First-principles data

| formula | space group | case | experiment | method | remark | result |
|---|---|---|---|---|---|---|
| MgCd$_4$Zn$_3$O$_8$ | P3m1 | v$_{Zn}^{×}$ (site 1 of 3), 48-atom host supercell | - | HSE06 | doubtful: the cell's symmetry or starting geometry may have kept it from a lower structure | calculated maximum bandgap in the neighbourhood of the Fermi energy 0.388 eV; calculated HOMO-LUMO energy gap ΔE$_{HL}$ 0.000 eV |
| K2H6PbO6 | R-3 | In substituting for Pb, 1 in 4 | - | HSE06 | - | calculated maximum bandgap in the neighbourhood of the Fermi energy 3.214 eV; calculated HOMO-LUMO energy gap ΔE$_{HL}$ 0.364 eV; total magnetic moment per cell 1 μB; maximum site-projected spin moment 0.137 μB |
| monoclinic wolframite-type CuWO$_4$ | - | Zn$_{W}$, substituted fraction x = 1/4 | undoped CuWO4 (triclinic, wolframite-related, P-1): band gap = 2.3 eV (300 K, optical absorption) | r2SCAN | not the ground state | calculated maximum bandgap in the neighbourhood of the Fermi energy 1.669 eV; calculated HOMO-LUMO energy gap ΔE$_{HL}$ 0.178 eV |
| TiV$_2$MoO$_{10}$ | P4 | - | - | PBEsol | - | calculated maximum bandgap in the neighbourhood of the Fermi energy 1.173 eV; calculated HOMO-LUMO energy gap ΔE$_{HL}$ 1.173 eV |
| Sn2SSe | R3m | neutral S-on-Se antisite, 28-atom cell | - | rVV10 | - | calculated maximum bandgap in the neighbourhood of the Fermi energy 0.323 eV; calculated HOMO-LUMO energy gap ΔE$_{HL}$ 0.323 eV |
| Ge$_2$TeS$_2$ | Cc | v$_{Te}^{×}$, 30-atom host supercell | - | HSE06 | - | calculated maximum bandgap in the neighbourhood of the Fermi energy 2.002 eV; calculated HOMO-LUMO energy gap ΔE$_{HL}$ 2.002 eV |
| ferroelectric LiNbO$_3$ | - | Bi$_{Nb}$, substituted fraction x = 1/8 | undoped LiNbO3 (R3c): optical gap = 3.9 eV (single crystal) | PBEsol | - | calculated maximum bandgap in the neighbourhood of the Fermi energy 2.006 eV; calculated HOMO-LUMO energy gap ΔE$_{HL}$ 2.006 eV |
| orthorhombic CaTiO$_3$ | Pnma | Ta$_{Ti}$, dopant: Ta, 25% | undoped CaTiO3 (Pnma): band gap = 3.4 eV (single crystal) | HSE06 | doubtful: the moment doesn't fit the electron count, so bands are partly filled on this k-mesh | calculated maximum bandgap in the neighbourhood of the Fermi energy 3.709 eV; calculated HOMO-LUMO energy gap ΔE$_{HL}$ 0.000 eV; total magnetic moment per cell 0.750 μB; maximum site-projected spin moment 0.256 μB |
| Al$_6$C$_3$N$_2$ | R$\bar{3}$m | Br$_{N}$, substituted fraction x = 1/8 | - | HSE06 | doubtful: the cell isn't fully relaxed | calculated maximum bandgap in the neighbourhood of the Fermi energy 0.543 eV; calculated HOMO-LUMO energy gap ΔE$_{HL}$ 0.000 eV |
| WMo$_3$Se$_8$ | P$\bar{6}$m2 | Sc$_{W}$, substituted fraction x = 1/4 | - | r2SCAN+D3(BJ)-ATM | doubtful: the cell isn't fully relaxed | calculated maximum bandgap in the neighbourhood of the Fermi energy 0.368 eV; calculated HOMO-LUMO energy gap ΔE$_{HL}$ 0.000 eV |
| chalcopyrite CuGaS2 | I-42d | P substituting for Ga, 1 in 8 | undoped CuGaS2 (chalcopyrite, I-42d): band gap = 2.5 eV | HISS | - | calculated maximum bandgap in the neighbourhood of the Fermi energy 2.091 eV; calculated HOMO-LUMO energy gap ΔE$_{HL}$ 2.091 eV |
| CdAs2 | I4122 | Cu substituting for As, 1 in 16 | undoped CdAs2 (I4122): band gap = 1.0 eV (298 K) | mBEEF | - | calculated maximum bandgap in the neighbourhood of the Fermi energy 0.570 eV; calculated HOMO-LUMO energy gap ΔE$_{HL}$ 0.570 eV |
| macedonite (PbTiO$_3$) | - | Ir$_{Pb}$, substituted fraction x = 1/8 | - | HSE06 | doubtful | calculated maximum bandgap in the neighbourhood of the Fermi energy 1.738 eV |
| CaRuO4 | I41/amd | neutral Ca interstitial, 48-atom cell | - | RS-DDH | - | calculated maximum bandgap in the neighbourhood of the Fermi energy 1.598 eV; calculated HOMO-LUMO energy gap ΔE$_{HL}$ 1.598 eV; total magnetic moment per cell 0.000 μB; maximum site-projected spin moment 0.904 μB |
| MgAl$_2$O$_4$ | Cmcm | - | - | Hartree-Fock | - | calculated maximum bandgap in the neighbourhood of the Fermi energy 16.99 eV; calculated HOMO-LUMO energy gap ΔE$_{HL}$ 16.99 eV |
| PbSn$_2$ZnS$_4$ | P1 | Ga$_{Zn}$, substituted fraction x = 1/4 | - | MGGAC | - | calculated maximum bandgap in the neighbourhood of the Fermi energy 1.353 eV; calculated HOMO-LUMO energy gap ΔE$_{HL}$ 0.000 eV |
| Si$_3$Ge$_2$Sn | Cm | As$_{Ge}$ (next to 1 Ge, 1 Si and 2 Sn), substituted fraction x = 1/12 | - | r2SCAN | - | calculated maximum bandgap in the neighbourhood of the Fermi energy 0.357 eV; calculated HOMO-LUMO energy gap ΔE$_{HL}$ 0.000 eV |
| Ti$_2$MnF$_9$ | P$\bar{3}$m1 | O$_{F}$ (next to 1 Mn and 1 Ti), substituted fraction x = 1/27 | - | r2SCANh | - | calculated maximum bandgap in the neighbourhood of the Fermi energy 1.214 eV; calculated HOMO-LUMO energy gap ΔE$_{HL}$ 0.499 eV; total magnetic moment per cell 17 μB; maximum site-projected spin moment 4.410 μB |
| Ga$_3$Al$_3$P$_4$As$_2$ | P3m1 | - | - | DD-RSH-CAM | - | calculated maximum bandgap in the neighbourhood of the Fermi energy 2.163 eV; calculated HOMO-LUMO energy gap ΔE$_{HL}$ 2.163 eV |
| Sr$_3$VSi$_2$O$_8$ | P$\bar{3}$m1 | Va$_{Si}^{×}$, 42-atom host supercell | - | HSE06 | doubtful | calculated maximum bandgap in the neighbourhood of the Fermi energy 1.738 eV |
| chalcopyrite AgAlSe$_2$ | I$\bar{4}$2d | - | band gap = 2.55 eV (chalcopyrite) | r2SCAN0 | - | calculated maximum bandgap in the neighbourhood of the Fermi energy 3.270 eV; calculated HOMO-LUMO energy gap ΔE$_{HL}$ 3.270 eV |
| SnZnSe$_2$ | Pmmn | v$_{Zn}^{×}$, 32-atom host supercell | - | r2SCAN | - | calculated maximum bandgap in the neighbourhood of the Fermi energy 1.286 eV; calculated HOMO-LUMO energy gap ΔE$_{HL}$ 0.000 eV |
| LiNbO3-type LiTaO$_3$ | - | Se$_{Li}$, substituted fraction x = 1/8 | undoped LiTaO3 (R3c): band gap = 4.53 eV (powder, diffuse reflectance) | r2SCAN | - | calculated maximum bandgap in the neighbourhood of the Fermi energy 1.345 eV; calculated HOMO-LUMO energy gap ΔE$_{HL}$ 0.000 eV |
| Cd$_3$ZnSTe$_3$ | Amm2 | Zn$_{S}^{×}$, 32-atom host supercell | - | DD-RSH-CAM | - | calculated maximum bandgap in the neighbourhood of the Fermi energy 0.965 eV; calculated HOMO-LUMO energy gap ΔE$_{HL}$ 0.965 eV |
| AlN | R3m | As$_{N}$ (site 2 of 5), substituted fraction x = 1/35 | undoped AlN (2H, P63mc): band gap = 6.2 eV (300 K) | HSE06 | - | calculated maximum bandgap in the neighbourhood of the Fermi energy 4.019 eV; calculated HOMO-LUMO energy gap ΔE$_{HL}$ 4.019 eV |
| GeS$_2$ | P4$_2$/nmc | Te$_{S}$, substituted fraction x = 1/16 | undoped GeS2 (phase not stated): band gap = 3.4 eV | DD-r2SCANH | - | calculated maximum bandgap in the neighbourhood of the Fermi energy 1.708 eV; calculated HOMO-LUMO energy gap ΔE$_{HL}$ 1.708 eV |
| Mg$_2$AgInSe$_4$ | I$\bar{4}$2m | Au$_{Mg}$, dopant: Au, 6.25% | - | PBEsol | doubtful: the moment doesn't fit the electron count, so bands are partly filled on this k-mesh | calculated maximum bandgap in the neighbourhood of the Fermi energy 0.650 eV; calculated HOMO-LUMO energy gap ΔE$_{HL}$ 0.000 eV |
| monoclinic InVO$_4$ | C2/m | Mn$_{In}$ (site 2 of 2), substituted fraction x = 1/4 | - | HSE06 | doubtful | calculated maximum bandgap in the neighbourhood of the Fermi energy 2.515 eV |
| Ba2LaRuO6 | P-1 | - | ordered moment = 1.96 μB (powder, for Ru, neutron diffraction) | HSE06 | not the ground state | calculated maximum bandgap in the neighbourhood of the Fermi energy 2.232 eV; calculated HOMO-LUMO energy gap ΔE$_{HL}$ 2.232 eV; maximum site-projected spin moment 1.902 μB |
| InAl$_3$N$_3$P | Pm | P$_{N}^{×}$ (site 3 of 3), 32-atom host supercell | - | HSE06 | - | calculated maximum bandgap in the neighbourhood of the Fermi energy 1.118 eV; calculated HOMO-LUMO energy gap ΔE$_{HL}$ 1.118 eV |
| BaSr$_3$O$_4$ | Pm$\bar{3}$m | Se$_{O}$ (next to 2 Ba and 4 Sr), substituted fraction x = 1/16 | - | HSE06 | - | calculated maximum bandgap in the neighbourhood of the Fermi energy 3.412 eV; calculated HOMO-LUMO energy gap ΔE$_{HL}$ 3.412 eV |
| Cu$_3$VSe$_2$Te$_2$ | Cmm2 | - | - | PBEsol | - | calculated maximum bandgap in the neighbourhood of the Fermi energy 0.498 eV; calculated HOMO-LUMO energy gap ΔE$_{HL}$ 0.498 eV |